First-principles data

| compound | space group | case | method | remark | volume [Å³ per atom] | measured |
|---|---|---|---|---|---|---|
| NiAs-type niobium monosulfide | #194 | 2.5 GPa | LDA | - | 14.8 | NbS (P63/mmc) at ambient pressure: volume = 15.42 Å³/atom (diffraction) |
| 3R-niobium disulfide | - | +2% [112̄0] uniaxial strain | r2SCAN+D3(BJ) | - | 19.6 | - |
| NaAs₃O₄I₂ | #38 | 2 GPa | r²SCAN | - | 17.1 | - |
| CaMg | #221 | - | r²SCAN | doubtful | 31.3 | - |
| Mn₃Co₅Pd₂ | #156 | - | PBEsol | - | 11.2 | - |
| α-MnMoO4-type chromium vanadate | - | 1.5 GPa | PBEsol | - | 11.4 | CrVO4 (C2/m) at ambient pressure: volume = 11.66 Å³/atom (293 K, diffraction) |
| Ba2TaPt4Si3 | P-4m2 | - | r2SCAN+SOC | - | 20.1 | - |
| Np3Tl | Pm-3m | - | PBEsol | - | 23.1 | volume = 26.16 Å³/atom (diffraction) |
| CaLiGa₃ | #119 | - | PET-OMAD-S (machine-learned potential) | - | 18.9 | - |
| CrMo₂Mn₆Si₃ | #12 | - | HISS | - | 11.2 | - |
| Ga₃AlPBi₃ | #25 | - | HSE06 | - | 28.7 | - |
| Na2BrI | R-3m | P2/m order with 50% unlike pairs | HSE06 | - | 30.3 | - |